First-principles data

Formula; Space group; System; Theory; Remark; Result; expt.
Cu2BiSbO4; P21/m, #11; -; PBE+D3(BJ); -; "mass density 7.652 g/cm³; average distance from each atom to its closest neighbor 2.057 Å; unit-cell edge length a 5.281 Å; unit-cell edge length b 3.560 Å; lattice constant c 12.05 Å; conventional unit cell angle β 90.64 degrees"; -
In2BPAs2; I-4m2, #119; -; DFT-PBE; -; "mass density 5.122 g/cm³; average distance from each atom to its closest neighbor 2.389 Å; unit-cell edge length a 3.926 Å; lattice constant c 17.72 Å; average nearest-neighbor distance at the 4-coordinate B site 2.251 Å"; -
PbVS3; Pm-3m; -; DFT-PBEsol; -; "mass density 6.051 g/cm³; average distance from each atom to its closest neighbor 2.490 Å; unit-cell edge length a 4.598 Å; average nearest-neighbor distance at the 2-coordinate S site 2.299 Å"; -
ZrNF; F-43m; +1% uniaxial strain along [001]; DFT-PBEsol; -; "mass density 5.992 g/cm³; average distance from each atom to its closest neighbor 2.236 Å; minimum first-shell coordination distance d_min of F 2.236 Å; longest F–neighbour distance in the first coordination sphere 2.236 Å; mean transverse normal strain -0.187 %"; -
Cr4MoCAs4; P3m1; -; DFT-PBEsol; -; "mass density 7.953 g/cm³; average distance from each atom to its closest neighbor 2.334 Å; unit-cell edge length a 3.061 Å; lattice constant c 15.84 Å; avg. 1NN shell distance (Cr site) 2.383 Å"; -
LiAg2PS4; I-42m, #121; -; DFT-PBEsol; -; "mass density 3.847 g/cm³; average distance from each atom to its closest neighbor 2.227 Å; unit-cell edge length a 5.596 Å; lattice constant c 10.53 Å; average nearest-neighbor distance at the 8-coordinate Li site 3.183 Å"; -
Ge3As4; I-43d, #220; -; DFT-PBEsol; doubtful; mass density 5.556 g/cm³; -
ScTaO4; P-4m2; -; DFT-PBE; -; "mass density 7.457 g/cm³; average distance from each atom to its closest neighbor 2.016 Å; unit-cell edge length a 3.509 Å; lattice constant c 5.241 Å; average nearest-neighbor distance at the 4-coordinate Sc site 2.056 Å"; -
Co6Ir; P-3m1, #164; -; DFT-PBEsol; -; "mass density 11.63 g/cm³; average distance from each atom to its closest neighbor 2.440 Å; unit-cell edge length a 2.539 Å; lattice constant c 27.90 Å; average nearest-neighbor distance at the 12-coordinate Ir site 2.564 Å"; -
Pb2SnCrS6; Amm2, #38; -; DFT-PBEsol; -; "mass density 5.085 g/cm³; average distance from each atom to its closest neighbor 2.349 Å; unit-cell edge length a 8.048 Å; unit-cell edge length b 7.248 Å; lattice constant c 8.704 Å; average nearest-neighbor distance at the 4-coordinate Cr site 2.084 Å"; -
MoZrC2; P3m1, #156; -; DFT-PBEsol; -; "mass density 6.776 g/cm³; average distance from each atom to its closest neighbor 2.110 Å; unit-cell edge length a 3.658 Å; lattice constant c 8.932 Å; average nearest-neighbor distance at the 4-coordinate Zr site 2.155 Å"; -
niobia; Pbam, #55; -; DFT-PBE; -; "mass density 3.550 g/cm³; average distance from each atom to its closest neighbor 1.855 Å; unit-cell edge length a 5.728 Å; unit-cell edge length b 12.11 Å; lattice constant c 3.585 Å; average nearest-neighbor distance at the 5-coordinate Nb site 1.938 Å"; Nb2O5 (phase not stated): density = 4.6 g/cm³ (given as specific gravity)
hexagonal gallium(III) phosphide; -; -; DFT-PBE; -; "mass density 4.004 g/cm³; average distance from each atom to its closest neighbor 2.382 Å; unit-cell edge length a 3.883 Å; lattice constant c 6.397 Å; average nearest-neighbor distance at the 4-coordinate Ga site 2.385 Å"; "GaP (P63mc): a = 3.842, c = 6.335 Å (nanostructure, synchrotron X-ray diffraction); GaP (zinc blende, F-43m): density = 4.138 g/cm³"
WAs; P63mc, #186; -; DFT (r2SCAN); -; "mass density 12.29 g/cm³; average distance from each atom to its closest neighbor 2.517 Å; unit-cell edge length a 3.050 Å; lattice constant c 8.682 Å; average nearest-neighbor distance at the 4-coordinate As site 2.523 Å"; -
H4CoO2Cl2; Immm, #71; -; DFT-PBE; doubtful: the cell's symmetry or starting geometry may have kept it from a lower structure; "mass density 2.265 g/cm³; average distance from each atom to its closest neighbor 1.368 Å; unit-cell edge length a 3.605 Å; unit-cell edge length b 8.109 Å; lattice constant c 8.320 Å; average nearest-neighbor distance at the 2-coordinate Co site 2.015 Å"; H4CoO2Cl2 (C2/m): density = 2.48 g/cm³
body-centered cubic sodium; -; -; DFT-PBEsol; -; "mass density 1.053 g/cm³; average distance from each atom to its closest neighbor 3.612 Å; unit-cell edge length a 4.170 Å; average nearest-neighbor distance at the 8-coordinate Na site 3.612 Å"; density = 0.97 g/cm³ (β, bcc, 293 K), a = 4.24 Å (bcc, equilibrium value at absolute zero)
half-Heusler TaFeSb; F-43m, #216; uniaxially strained by +1.5% along [110]; DFT-PBE; -; "mass density 11.22 g/cm³; average distance from each atom to its closest neighbor 2.566 Å; minimum first-shell coordination distance d_min of Ta 2.562 Å; longest Ta–neighbour distance in the first coordination sphere 2.605 Å; mean transverse normal strain -0.429 %"; -
NiPdSn8; C222; -; DFT-PBEsol; -; "mass density 8.089 g/cm³; average distance from each atom to its closest neighbor 2.705 Å; unit-cell edge length a 6.336 Å; unit-cell edge length b 11.41 Å; lattice constant c 6.328 Å; average nearest-neighbor distance at the 8-coordinate Pd site 2.788 Å"; -
BaPbNb2O6; P4mm; -; DFT-PBEsol; -; "mass density 7.751 g/cm³; average distance from each atom to its closest neighbor 2.176 Å; unit-cell edge length a 5.753 Å; lattice constant c 4.054 Å; average nearest-neighbor distance at the 6-coordinate Nb site 2.032 Å"; -
In3NPAs; P3m1; -; DFT-PBEsol; -; "mass density 5.667 g/cm³; average distance from each atom to its closest neighbor 2.365 Å; unit-cell edge length a 3.977 Å; lattice constant c 9.936 Å; avg. 1NN shell distance (In site) 2.427 Å"; -
ScGaAlN3; P3m1; -; DFT (LDA); -; "mass density 5.390 g/cm³; average distance from each atom to its closest neighbor 2.089 Å; unit-cell edge length a 2.999 Å; lattice constant c 7.262 Å; average nearest-neighbor distance at the 6-coordinate Ga site 2.108 Å"; -
cadmium metastannate; Pnma, #62; -; DFT (r2SCAN); -; "mass density 7.590 g/cm³; average distance from each atom to its closest neighbor 2.106 Å; unit-cell edge length a 5.616 Å; unit-cell edge length b 7.922 Å; lattice constant c 5.491 Å; shortest interatomic distance involving Sn 2.059 Å"; density = 7.615 g/cm³ (perovskite type, X-ray cell volume), a = 7.8 Å (distorted perovskite, pseudocubic cell, on the paper's own axes)
TiZrN2; P-6m2, #187; -; DFT (LDA); -; "mass density 6.710 g/cm³; average distance from each atom to its closest neighbor 2.160 Å; unit-cell edge length a 3.024 Å; lattice constant c 5.221 Å; average nearest-neighbor distance at the 6-coordinate Ti site 2.138 Å"; -
Sn3Si; R3m, #160; -; DFT-PBE; -; "mass density 4.939 g/cm³; average distance from each atom to its closest neighbor 2.695 Å; unit-cell edge length a 4.495 Å; lattice constant c 22.15 Å; average nearest-neighbor distance at the 4-coordinate Sn site 2.783 Å"; -
Cd2PbP2; P-4m2, #115; -; DFT-PBE; -; "mass density 6.881 g/cm³; average distance from each atom to its closest neighbor 2.800 Å; unit-cell edge length a 3.901 Å; lattice constant c 7.831 Å; average nearest-neighbor distance at the 5-coordinate Cd site 2.802 Å"; -
Al2ScInN4; I-4m2, #119; -; DFT (r2SCAN); -; "mass density 5.439 g/cm³; average distance from each atom to its closest neighbor 2.031 Å; unit-cell edge length a 4.403 Å; lattice constant c 8.496 Å; average nearest-neighbor distance at the 6-coordinate Al site 2.129 Å"; -
sodium potassium niobate; R3, #146; -; DFT (r2SCAN); -; "mass density 4.499 g/cm³; average distance from each atom to its closest neighbor 2.041 Å; unit-cell edge length a 5.626 Å; lattice constant c 13.89 Å; average nearest-neighbor distance at the 6-coordinate K site 2.747 Å"; Na0.5K0.5NbO3 (alloy, Amm2): density = 4.46 g/cm³ (ceramic, hot pressed, 98.9% dense)
RbNbNCl; P-6m2; -; DFT-PBEsol; -; "mass density 5.486 g/cm³; average distance from each atom to its closest neighbor 2.476 Å; unit-cell edge length a 3.159 Å; lattice constant c 15.96 Å; average nearest-neighbor distance at the 3-coordinate Rb site 2.735 Å"; -
WTaS3Se; P3m1, #156; -; PBE+D3(BJ); -; "mass density 7.992 g/cm³; average distance from each atom to its closest neighbor 2.458 Å; unit-cell edge length a 3.255 Å; lattice constant c 12.22 Å; average nearest-neighbor distance at the 6-coordinate Ta site 2.509 Å"; -
germanium diselenide; P-3m1, #164; -; PBE+D3(BJ); -; "mass density 5.736 g/cm³; average distance from each atom to its closest neighbor 2.574 Å; unit-cell edge length a 3.603 Å; lattice constant c 5.938 Å; average nearest-neighbor distance at the 6-coordinate Ge site 2.574 Å"; GeSe2 (amorphous): density = 4.16 g/cm³ (293 K)
HgAgBr2; R3m, #160; -; DFT-PBEsol; -; "mass density 5.927 g/cm³; average distance from each atom to its closest neighbor 2.713 Å; unit-cell edge length a 4.428 Å; lattice constant c 23.18 Å; average nearest-neighbor distance at the 4-coordinate Hg site 2.898 Å"; -
Ge2Si3C5; Cm; -; DFT-PBE; -; "mass density 4.311 g/cm³; average distance from each atom to its closest neighbor 1.912 Å; unit-cell edge length a 10.48 Å; unit-cell edge length b 3.161 Å; lattice constant c 7.742 Å; conventional unit cell angle β 119.5 degrees"; -